DFT results

ordered Zr0.5Ti0.5Zn2 (space group F-43m, no. 216)
functional: LDA
net magnetic moment: 0.26 μB per atom

Mg2SnSiAs4 (space group I-4)
functional: PBEsol
mean electron effective mass: 0.10 electron masses

ordered Mg0.5Zn0.5Hf1.25Zr0.75 (space group Imm2, no. 44)
functional: PET-OMat-S (machine-learned potential)
formation energy: -0.08 eV per atom

HfO2 (space group P42/nmc, no. 137)
functional: PBEsol
remark: without LO-TO splitting
highest zone-center phonon frequency: 674 cm⁻¹
measured: HfO2 (P21/c): highest zone-centre phonon = 773 cm⁻¹ (Raman scattering)

LaGeS (space group P4/nmm)
functional: PBEsol
volume: 23.4 Å³ per atom

ordered Mg0.25Cd0.75F2 (space group Immm, no. 71)
functional: PBEsol
static dielectric constant: 7.4

Ta2NbTiN4 (space group Pmm2)
functional: HSEsol
density of states within about 0.2 eV of the Fermi level: 0.358 states/eV per atom

LaThN2I (space group P21/m, no. 11), at 2 GPa
functional: HSE06
remark: without LO-TO splitting
highest zone-center phonon frequency: 623 cm⁻¹

La3LuSe4F4 (space group Imm2, no. 44)
functional: PBEsol
computed band gap: 2.41 eV

Rb2HfCl4Br2 (space group I4/m)
functional: rSCAN
remark: doubtful: it includes the strain energy of another functional's geometry
formation energy: -2.18 eV per atom

ordered Ba0.5Sr0.5F (space group R-3m, no. 166)
functional: SOGGA
lowest optical phonon at the zone centre (negative if imaginary): 72.21 cm⁻¹

vacancy-ordered double perovskite Rb2TiCl6 (space group Fm-3m, no. 225)
functional: PBEsol
mean electronic relative permittivity: 3.413
long-wavelength refractive index (mean over directions): 1.848
birefringence (extraordinary less ordinary index): 0.000

Sr2CaMgZn2N4 (space group Amm2, no. 38)
functional: PET-OMAD-S (machine-learned potential)
volume: 16.6 Å³ per atom

Ir2CuSn (space group Fm-3m)
functional: HSE06
elastic constant C44: 122.7 GPa
Poisson's ratio (Hill average): 0.334
longitudinal speed of sound in a polycrystal: 4.705 km/s
transverse speed of sound in a polycrystal: 2.347 km/s
elastic Debye temperature: 319.5 K

RbK2P (space group Fm-3m)
functional: PBEsol
computed smallest direct gap: 1.083 eV

Hf2NiAl3 (space group R-3m)
functional: PBEsol
density of states within about 0.2 eV of the Fermi level: 0.875 states/eV per atom

wurtzite AlN
functional: PBEsol
volume: 10.5 Å³ per atom
measured: volume = 10.43 Å³/atom (diffraction)

Ag2Te3Mo3O16 (space group C2)
functional: PBEsol
volume: 13.7 Å³ per atom
measured: volume = 14.22 Å³/atom (293 K, diffraction)

MgRh5 (space group P-62m)
functional: TM
formation energy: -0.07 eV per atom

ordered Cs0.5K0.5H (space group R3m, no. 160), using the RbKH2 cell parameters
functional: vdW-DF
computed smallest direct gap: 2.893 eV

KRbCdSnCl6 (space group R3, no. 146)
functional: PBEsol
remark: without LO-TO splitting
highest zone-center phonon frequency: 256 cm⁻¹

VSn (space group R-3m, no. 166)
functional: HSE06
remark: doubtful: it includes the strain energy of another functional's geometry
formation energy: 0.31 eV per atom

LaCN2F (space group P21/m, no. 11)
functional: PBEsol
static dielectric constant: 13.8

ZrHf2S2Se4 (space group P3m1, no. 156)
functional: mTASK
mean electron effective mass: 0.68 electron masses

α-V2O5 (space group Pmmn), -1.5% biaxial strain in the (100) plane
functional: r2SCAN
lattice constant a: 3.573 Å
lattice constant b: 11.35 Å
lattice constant c: 4.311 Å
density: 3.456 g/cm³
mean distance to the nearest neighbour: 1.688 Å
shortest distance from V to its first shell of neighbours: 1.573 Å
measured: V2O5 (Pmmn): a = 3.571, b = 11.544, c = 4.383 Å (diffraction, on the paper's own axes); unstrained V2O5 (Pmmn): density = 3.352 g/cm³ (295.8 K)

CaIn2TiO6 (space group R3, no. 146), at 3 GPa
functional: PBEsol
static dielectric constant: 17.1

ScPdPtSn (space group F-43m, no. 216)
functional: HSE06
lowest optical phonon at the zone centre (negative if imaginary): 57.15 cm⁻¹

TiNb2C2 (space group Immm, no. 71)
functional: HSE06
computed band gap: 0.00 eV

Y2LuCrO (space group P4/mmm), at 15 GPa
functional: MACE-MPA-0 (machine-learned potential)
volume: 18.9 Å³ per atom

LiAgGa2Te4 (space group I-4, no. 82), +3.6% [110] uniaxial strain, lateral dimensions fixed
functional: HSE06
computed band gap: 1.77 eV

V3Ta2WC6 (space group P4mm, no. 99)
functional: HSE12
computed band gap: 0.00 eV

CaAu3Si (space group I4mm, no. 107)
functional: r2SCAN
density: 10.82 g/cm³
mean distance to the nearest neighbour: 2.566 Å
lattice constant a: 4.383 Å
lattice constant c: 10.53 Å
mean distance from the Au site to its first shell of neighbours: 2.431 Å